r²SCAN+D3(BJ) run on C2H6Cd in No. 14 finished: ρ = 2.593 g/cc, mean nearest-neighbour distance = 1.207 angstrom, lattice parameter a = 3.824 angstrom, lattice parameter b = 7.121 angstrom, conventional-cell β = 117.0 degrees, ⟨dNN⟩ (Cd site, 2-fold coordination) = 2.128 angstrom [expt.: a = 7.483 Å (single crystal, 150 K, single-crystal X-ray diffraction, on the paper's own axes)]
r2SCAN run on AgAuLa2Mg4 in No. 6 finished: ρ = 5.662 g/cc, mean nearest-neighbour distance = 2.859 angstrom, lattice parameter a = 8.724 angstrom, lattice parameter b = 8.150 angstrom, c = 8.726 angstrom, conventional-cell β = 105.4 degrees
r2SCAN run on Sc4SbTe4 in No. 87 finished: ρ = 5.332 g/cc, mean nearest-neighbour distance = 2.875 angstrom, lattice parameter a = 9.238 angstrom, c = 5.926 angstrom, ⟨dNN⟩ (Sb site, 4-fold coordination) = 2.828 angstrom
HSE06 run on Sc2AgLiSe4 in No. 82 finished: ρ = 3.977 g/cc, mean nearest-neighbour distance = 2.587 angstrom, lattice parameter a = 6.029 angstrom, c = 11.96 angstrom, ⟨dNN⟩ (Sc site, 4-fold coordination) = 2.569 angstrom
r2SCAN run on BaLuCuS3 in Cmcm finished: ρ = 5.823 g/cc, mean nearest-neighbour distance = 2.521 angstrom, lattice parameter a = 3.964 angstrom, lattice parameter b = 13.49 angstrom, c = 10.06 angstrom, ⟨dNN⟩ (Lu site, 6-fold coordination) = 2.696 angstrom
r2SCAN run on Hf2InCuO6 in No. 146 finished: ρ = 8.448 g/cc, mean nearest-neighbour distance = 2.042 angstrom, lattice parameter a = 5.409 angstrom, c = 14.70 angstrom, ⟨dNN⟩ (Hf site, 6-fold coordination) = 2.088 angstrom
PBEsol run on Pt7Mn in No. 166 finished: ρ = 19.87 g/cc, mean nearest-neighbour distance = 2.758 angstrom, lattice parameter a = 5.518 angstrom, c = 13.51 angstrom, ⟨dNN⟩ (Pt site, 12-fold coordination) = 2.758 angstrom
HSE06 run on La2MgO4 in No. 64 finished: ρ = 6.355 g/cc, mean nearest-neighbour distance = 2.149 angstrom, lattice parameter a = 5.502 angstrom, lattice parameter b = 12.40 angstrom, c = 5.610 angstrom, ⟨dNN⟩ (La site, 4-fold coordination) = 2.451 angstrom